First-principles data

In2TeSe (R3m, no. 160)
functional: r2SCAN+D3(BJ)
remark: doubtful: it includes the strain energy of another functional's geometry
E_f: -0.53 eV/atom

Ge3SSeTe (Cm, no. 8)
functional: PBEsol
E_f: -0.20 eV/atom

Cu4Mn2SiGeS8 (Pm, no. 6)
functional: rSCAN
remark: doubtful: it includes the strain energy of another functional's geometry
E_f: -0.67 eV/atom

Sr2PbHfO6 (Fm-3m, no. 225)
functional: WC
remark: doubtful: it includes the strain energy of another functional's geometry
E_f: -2.54 eV/atom

Al2InGa2Sb5 (C2)
functional: PBEsol
E_f: -0.10 eV/atom

Mo2Co2Ni (I4/mmm)
functional: PET-OMat-S (machine-learned potential)
E_f: 0.13 eV/atom

Ni2GeSi (Pmc21, no. 26)
functional: PBE
E_f: -0.39 eV/atom

δ′-dititanium nitride
functional: PBEsol
E_f: -1.49 eV/atom
lab value: Ti2N (P42/mnm): formation enthalpy = -397.4 kJ/mol (handbook value quoted as experimental)

Ga3AlAsN3 (Pm)
functional: PBEsol
E_f: -0.45 eV/atom

MnFeNi2 (I-4m2, no. 119)
functional: PBEsol
remark: not the ground state
E_f: 0.06 eV/atom

Nb4W2Ta3Mo (Amm2, no. 38)
functional: r2SCAN
E_f: -0.05 eV/atom

tiemannite (mercury(II) selenide)
functional: PBEsol
E_f: -0.20 eV/atom
lab value: formation enthalpy = -57.011 kJ/mol, or -0.29544 eV/atom (α, 298 K)

pyrite-type nickel diarsenide
functional: PBEsol
E_f: -0.29 eV/atom

BiSbSeTe2 (R3m), sheet, 1 layer
functional: LDA
remark: doubtful: it includes the strain energy of another functional's geometry
E_f: -0.18 eV/atom

WRuO4 (Cmmm)
functional: PBEsol
E_f: -1.62 eV/atom

Sr2HfTiO6 (P4/mmm, no. 123)
functional: PBEsol
E_f: -3.29 eV/atom

YIn2GaN4 (Cm)
functional: SevenNet-l3i5 (machine-learned potential)
E_f: -0.40 eV/atom

In2NCl (Pmn21), sheet, 1 layer
functional: LDA
remark: doubtful: it includes the strain energy of another functional's geometry
E_f: -0.20 eV/atom

Cd2AsP3 (C2, no. 5)
functional: PBEsol
E_f: -0.09 eV/atom

GaAlP2 (Pmn21, no. 31)
functional: PBEsol
E_f: -0.48 eV/atom

NbWSi4 (C2/m, no. 12)
functional: MACE-MPA-0 (machine-learned potential)
E_f: -0.42 eV/atom

MoWSe6 (P4cc, no. 103)
functional: PBE+D3(BJ)
E_f: -0.07 eV/atom

cubic spinel zinc indate
functional: PBEsol
E_f: -1.60 eV/atom

RhCu3 (Cmmm, no. 65)
functional: PET-OMat-S (machine-learned potential)
E_f: 0.03 eV/atom

HfS3 (hafnium trisulphide) (P21/m, no. 11)
functional: PET-OMAD-S (machine-learned potential)
remark: doubtful: it includes the strain energy of another functional's geometry
E_f: -1.27 eV/atom

Hf3ZrS8 (P2/m)
functional: MACE-MPA-0+D3(BJ) (machine-learned potential)
E_f: -1.69 eV/atom

Na2Ag2Sb4Se7S (Cm, no. 8)
functional: r2SCAN+D3(BJ)
remark: doubtful: it includes the strain energy of another functional's geometry
E_f: -0.48 eV/atom

AlIn3PAs3 (Pm)
functional: LDA
remark: doubtful: it includes the strain energy of another functional's geometry
E_f: -0.25 eV/atom

thortveitite-type cadmium diarsenate
functional: PBE+D3
remark: doubtful: it includes the strain energy of another functional's geometry
E_f: -1.21 eV/atom

Ba4Ge2Se4Te3S (Pm, no. 6)
functional: r2SCAN
E_f: -1.49 eV/atom

In2AlBP4 (Cm, no. 8)
functional: LDA
remark: doubtful: it includes the strain energy of another functional's geometry
E_f: -0.12 eV/atom

CaHgF2I2 (R-3m, no. 166)
functional: PBEsol
E_f: -2.05 eV/atom